Computed values

At the MS1 level, a P substitutional on O (site 2 of 2) in orthorhombic Ca₂MgO₃ (Immm) (1 in 15) (remark: doubtful: it includes the strain energy of another functional's geometry) shows a ΔE_sub of 6.6 eV.
According to r2SCAN meta-GGA, orthorhombic NbRhP (Pnma) has an incompressibility of 246 GPa.
According to GGA-PBEsol, a H substitutional on O (next to 1 Ti) in orthorhombic Ba₃ZrTi₂O₉ (Amm2) (1 in 18) has a ΔE_sub of 4.4 eV.
According to OFR2, Y substituting for Sn in L12 Ni3Sn (Pm-3m) (1 in 8) (remark: doubtful: it includes the strain energy of another functional's geometry) has a ΔE_sub of 0.1 eV.
At the sX-LDA level, a nanosheet of rhombohedral SiBiTe₃ (R-3) (1 layer) shows a valence band maximum below the vacuum level of 5.8 eV.
At the HSE06 hybrid DFT level, a (0 1 0)-oriented surface of monoclinic PbCdOCl₂ (P2₁/c) (12.1 Å film) shows a γ_surf of 0.1 J m-2.
According to r2SCAN meta-GGA, orthorhombic Zr₄CO (Pnc2) has an average DOS within approximately ±0.4 eV of the Fermi level of 0.681 states/eV per atom.
At the HSE06+D3 level, kaolinite H₄Al₂Si₂O₉ shows a volume per atom of 10 Å³/atom. When it is measured, the volume is 9.67 Å³/atom (2 K, diffraction).
At the EV93 level, a (0 1 0)-oriented surface of orthorhombic Cr₅Fe₃ (Cmmm) (5.9 Å film) (remark: doubtful) shows a magnetization M of 1.1 μ_B/atom.
At the r2SCAN meta-GGA level, hexagonal LuCo₃B₂ (P6/mmm) shows an average DOS within approximately ±0.4 eV of the Fermi level of 0.566 states/eV per atom.
According to HISS+SOC, a (0 1 0)-oriented surface of monoclinic K₅AuCl₄ (C2/m) (4.4 Å film) has a computed minimum direct band gap of 4.107 eV.
At the HISS level, an O substitutional on N (site 2 of 6) in trigonal Zr₄TiNbN₆ (P3m1) (1 in 24) (remark: doubtful: the cells may differ in a second way, such as a distortion that only some of them made, so their differences needn't come from the stated change) shows an average DOS within approximately ±0.4 eV of the Fermi level of 0.288 states/eV per atom.
According to MACE-MPA-0 (machine-learned potential), ZrTi5Pt4Ni2 (Pm) has a volume per atom of 16 Å³/atom.
At the r2SCAN meta-GGA level, a (1 0 0)-oriented surface of tetragonal TiSiO₄ (P-42₁m) (8.7 Å film) shows a γ_surf of 0.9 J m-2.
According to r2SCAN meta-GGA, a (1 1 0)-oriented surface of L21 TiCu₂Al (8.4 Å film) has a γ_surf of 1.9 J m-2.
According to rev-vdW-DF2, a (1 1 0)-oriented surface of orthorhombic CoPt₂Ni (Pmm2) (8.6 Å film) has a computed energy gap of 0.0 eV.